Simulation summary

boron nitride (Fmm2)
functional: TASK
computed energy band gap: 4.91 eV
experiment: BN (h-BN, P63/mmc): band gap = 5.97 eV (approximate)

BiIn3O6 (R3)
functional: LDA
softest optical mode frequency at q = 0 (negative if unstable): 113.5 cm-1

niobium monoxide (Pm-3m), -2% (001) biaxial strain
functional: MACE-MPA-0 (machine-learned potential)
volume: 12.4 Å³/atom
experiment: unstrained NbO (Pm-3m): volume = 12.44 Å³/atom (diffraction)

B5P3Sb2 (R3m)
functional: WC
volume: 14.3 Å³/atom

W2Mo2S3Se5 (Pm), +2.4% (001) biaxial strain
functional: GFN1-xTB (tight binding)
volume: 19.3 Å³/atom

Cd3SSe2 (P3m1)
functional: PBEsol
mass per unit volume: 5.390 g/cc
nearest-neighbor distance averaged over all atoms: 2.580 angstrom
cell length a: 4.244 angstrom
c-axis length: 10.41 angstrom
mean bond length between the Cd site and its 4 nearest neighbours: 2.601 angstrom

Pb4Hg4S7Se (Cm), at the lattice parameters of Pb4Cd4S7Se
functional: PBEsol
computed energy band gap: 1.01 eV

Mn3TeO6 (R-3), -1.5% biaxial strain in the (11-20) plane
functional: r2SCAN
remark: not the ground state
largest local magnetic moment (spin contribution): 4.536 Bohr magnetons
strain energy per atom: 3.927 meV/atom
avg. in-plane stress (+ = tension): -3.321 GPa

P-gold(I) bromide
functional: LDA
bulk modulus: 25 GPa

hafnium germanate (Pmmm), at 5 GPa
functional: GLLB-SC
electron band mass: 0.35 mₑ

cubic barium stannate (Pm-3m), Amm2 starting geometry
functional: GW (G0W0 from PBE)
computed E_g^dir: 2.510 eV
experiment: smallest direct gap = 3.5 eV (single crystal, onset of direct absorption, approximate, ellipsometry)

rocksalt indium antimonide (Fm-3m), +1.5% (001) biaxial strain
functional: rSCAN
DOS within ~0.2 eV of E_F: 0.619 states/eV per atom
mean carrier speed at the Fermi energy: 9.665 10⁵ m/s
avg. in-plane stress (+ = tension): 1.625 GPa

Hf2Nb2CN3 (Pm)
functional: SCAN
remark: doubtful: it includes the strain energy of another functional's geometry
heat of formation: -1.41 eV per atom

L12 PdAu3 (Pm-3m), uniaxial strain ∥ [001]: -1.5%
functional: PET-OMat-S (machine-learned potential)
softest optical mode frequency at q = 0 (negative if unstable): 84.03 cm-1

Mo2Se3Te (P-3m1)
functional: PBE+D3(BJ)
bulk modulus: 54 GPa

NbTaZr2Si4 (Pmmm)
functional: PET-MAD-S 1.6 (machine-learned potential)
heat of formation: -0.39 eV per atom